crystal  space group  system  theory  remark  calculated band gap [eV]  experiment
TiV2NbO8  Cmm2  -3% uniaxial deformation along [001], cell otherwise fixed  GGA-PBEsol  -  0.00  -
ordered Sr2.5Ca0.5Sn0.5Ge0.5O  Amm2  -  HSE03  -  0.00  -
Cd5HgS3Te3  P3m1  -  MS2  -  0.00  -
bismuth triselenide  -  atomically thin sheet  HSE06@PBE  -  1.38  -
LaVO2S  P4/mmm  -  WC  not the ground state  0.00  -
BaSrTi2O6  Amm2  -  r²SCAN  -  2.38  Ba0.5Sr0.5TiO3 (alloy, Pm-3m): optical gap 3.96 eV (film)
Ba3SrTa2O9  P-3m1  -2% biaxial strain in the (11-20) plane  GGA-PBEsol  -  3.26  -
ordered GeZr0.5Ti0.5O4  P2  biaxial ε_∥ = -1.5%, (001) plane  r²SCAN  -  3.05  -
Na6SbPTe8  Amm2  -  rSCAN  -  0.00  -
hexagonal lanthanum(III) oxide  P-3m1  -  PBE+D3  -  3.84  band gap 5.4 eV (single crystal, optical absorption edge)
ordered Si0.5Ge0.5  P-6m2  biaxial ε_∥ = -1%, (10-10) plane  GGA-PBE  -  0.28  Si0.5Ge0.5 (alloy, amorphous): optical gap 1.43 eV (film, hydrogenated a-Si,Ge:H, about 50 at.% Ge, magnetron sputtered, Tauc plot)
hexagonal diamond (carbon)  -  biaxial ε_∥ = +0.8%, (0001) plane  r²SCAN  -  3.64  unstrained C (diamond, Fd-3m): band gap 5.47 eV
rocksalt rubidium fluoride  Fm-3m  biaxial ε_∥ = -2%, (110) plane  GGA-PBE  -  5.57  unstrained RbF (rock salt, Fm-3m): band gap 10.3 eV (mostly low-temperature values)
germanium(IV) sulfide  Ibam  biaxial ε_∥ = -2.4%, (001) plane  HSE06+D3(BJ)  -  2.94  unstrained GeS2 (amorphous): optical gap 3.07 eV (298 K, Tauc gap)
Pb2SbVO6  Amm2  -  SCAN  -  0.00  -
KMgAs  P4/nmm  biaxial ε_∥ = +1.5%, (100) plane  HSE06@PBE  -  1.62  -
ordered Ge0.75Si0.25  P-6m2  uniaxially strained by -2% along [0001]  PBE0  -  1.22  -
AlBN2  P-6m2  at 3 GPa  HSE06  -  3.29  -
GeSc2Se2Te2  Imm2  biaxial ε_∥ = -3%, (001) plane  r²SCAN  -  0.17  -
AgLaNb2O7  I-4m2  at 5 GPa  GGA-PBEsol  -  0.54  -
vacancy-ordered double perovskite Cs2TeCl6  Fm-3m  at 2 GPa  r2SCANh  -  3.17  Cs2TeCl6 (Fm-3m) at ambient pressure: optical gap 2.51 eV (powder, optical absorption edge)
PtBrCl  Cc  (010) in-plane biaxial strain of +1.5%, no out-of-plane cell relaxation  HSE06@PBE  -  2.01  -
Ta4C5  I4/m  biaxial ε_∥ = +2%, (001) plane  LDA  -  0.00  -
Hf4ZrSe10  P-3m1  +2.4% biaxial strain in the (0001) plane, other dimensions held  optB88-vdW  -  0.36  -